First-principles data

When ilmenite NaNbO3 (+1% equibiaxial strain in (0001)) is calculated with PBE0, the calculated band gap is 6.36 eV. Experimentally, unstrained NaNbO3 (Pbcm) has a band gap of 3.4 eV (approximate typical value). We ran HSE06 on GeNbPd (P-62m, no. 189) and found that its density of states within about 0.2 eV of the Fermi energy is 0.556 states/eV per atom. When LuNOZn (Pmma, no. 51) is calculated with r2SCAN+D4, the directionally averaged hole effective mass (harmonic mean) is 0.689 m0. We ran r2SCAN+rVV10 on Ba2ClLuO3 (P4/nmm, no. 129) and found that its directionally averaged hole effective mass (harmonic mean) is 1.531 m0. We ran HISS on MoP (P-6m2, no. 187) (-2% equibiaxial strain in (11-20)) (remark: without LO-TO splitting) and found that its highest phonon wavenumber at q = 0 (without LO–TO splitting) is 458 cm^-1. Measurements on unstrained MoP (P-6m2) find a highest zone-centre phonon of 409 cm⁻¹ (single crystal, Raman at room temperature). We ran PET-OMAD-S (machine-learned potential) on Ga3NSb2 (I-4m2, no. 119) and found that its lowest zone-center optical phonon frequency (negative if imaginary) is -49.04 cm^-1. When SSe4SnTeW2 (Cm, no. 8) is calculated with HSE06, the calculated band gap is 0.53 eV. We ran HSE06 on Cd6S4SeTe (Cm, no. 8) and found that its calculated band gap is 1.87 eV.